crystal & symmetry & method & result & experiment \\
\hline
MnRhAs & P-62m & r2SCAN & volume per atom 15.0 Å³/atom & volume 15.02 Å³/atom (diffraction) \\
CaSnSiS4 & Pnma & r2SCAN+rVV10 & density ρ 2.99 g/cc; cohesive energy 4.45 eV/atom & - \\